Computed values

compound, space group, case, method, remark, result, measured
SnCu2Sb, "P-6m2, No. 187", -, vdW-DF2, -, calculated band gap 0.00 eV, -
Hf4N2AsS, "P-6m2, No. 187", -, MS-PBEl, -, density of states within about 0.2 eV of the Fermi energy 0.354 states/eV per atom, -
AgLa4S7, "C2/m, No. 12", -1.2% biaxial strain in the (010) plane, PET-OMat-S (machine-learned potential), -, volume 25.0 Å³ per atom, -
germanium carbide, "P3m1, No. 156", -, DFT (LDA), -, density of states within about 0.2 eV of the Fermi energy 0.193 states/eV per atom, -
MoTa5, "Cmmm, No. 65", -, MACE-MPA-0 (machine-learned potential), without LO-TO splitting, highest-frequency Γ mode without LO–TO splitting 184 cm⁻¹, -
Zr5O8, R-3m, -, DFT-r2SCAN, -, volume 13.4 Å³ per atom, -
Al7NP3As3, "R3m, No. 160", -, SevenNet-0 (machine-learned potential), -, second-order elastic constant C44 29.46 GPa; Poisson's ratio ν_H in the Hill approximation 0.391; Vickers hardness predicted by an empirical model 2.916 GPa; longitudinal acoustic velocity (polycrystalline average) 5.954 km/s; S-wave velocity of the polycrystalline material 2.517 km/s; θ_D from elastic constants 310.8 K, -
Hg8Ge, "I4/mmm, No. 139", -, vdW-DF3-opt1, -, density of states within about 0.2 eV of the Fermi energy 0.403 states/eV per atom, -
CoAgRu, "Pmm2, No. 25", -, DFT-PBEsol, doubtful: two programs disagree under PBEsol, k (589 nm) 4.986; k (193 nm) 1.909, -
Pt3Se2, R32, -, DFT-r2SCAN, -, second-order elastic constant C33 219.5 GPa; second-order elastic constant C44 11.25 GPa; Poisson's ratio ν_H in the Hill approximation 0.413; longitudinal acoustic velocity (polycrystalline average) 3.541 km/s; S-wave velocity of the polycrystalline material 1.361 km/s; θ_D from elastic constants 172.7 K, -
NbMn2Te4, "C2/m, No. 12", -, PBEsol+DMFT, -, maximum dynamically screened moment of a d shell in the paramagnetic state 3.906 μ_B; instantaneous d-shell moment (maximum over sites) 4.002 μ_B, -
pyrochlore indium pyrosilicate, -, +1.8% shear strain between [001] and [110], DD-r2SCANH, -, calculated lowest direct band-gap energy E_dir 5.372 eV, -
CrPt2Cu, P4/mmm, -, DFT-r2SCAN, -, total magnetic moment per atom 0.00 Bohr magnetons per atom, -
Co11Si5, "Pm-3m, No. 221", -, DFT-r2SCAN, -, density of states within about 0.4 eV of the Fermi energy 0.542 states/eV per atom; spin polarisation of the electronic states near the Fermi level -34.59 %; Voigt–Reuss–Hill shear modulus 95.11 GPa; polycrystalline Young's modulus (Hill) 248.9 GPa; second-order elastic constant C11 282.6 GPa; second-order elastic constant C12 183.8 GPa, -
InSbF6, "R-3, No. 148", on the lattice of InAsF6, AM05, -, calculated band gap 3.28 eV, -
CaIn5O8, F-43m, at 15 GPa, DFT-PBEsol, -, volume 13.0 Å³ per atom, -
Pt4W, "I4/m, No. 87", +2.4% biaxial strain in the (110) plane, DFT-PBEsol, -, volume 15.3 Å³ per atom, -
Au4Ga3Pb3, P3m1, -, PET-OMAD-S (machine-learned potential), -, volume 22.5 Å³ per atom, -
BiInCs2I6, "R3, No. 146", -, DFT (LDA), doubtful, electron effective mass 0.09 m₀, -
C6H18BGaO, P21/c, at 2 GPa, r2SCAN+D3(BJ)-ATM, -, hole effective mass m_h* harmonically averaged over directions 3.578 m₀, -
chalcopyrite silver indium diselenide, "I-42d, No. 122", -, DFT-HSE06, -, volume 28.3 Å³ per atom, volume 27.27 Å³/atom (diffraction)
PuGaSn, P6/mmm, -, DFT-r2SCAN, -, total magnetic moment per atom 1.88 Bohr magnetons per atom, -
Sn3In3Pd4, "P2/c, No. 13", -, r2SCAN+D3(BJ), doubtful: it includes the strain energy of another functional's geometry, formation energy from the elements -0.43 eV atom⁻¹, -
Co2FeNb2, "Immm, No. 71", -, SevenNet-l3i5 (machine-learned potential), -, formation energy from the elements -0.10 eV atom⁻¹, -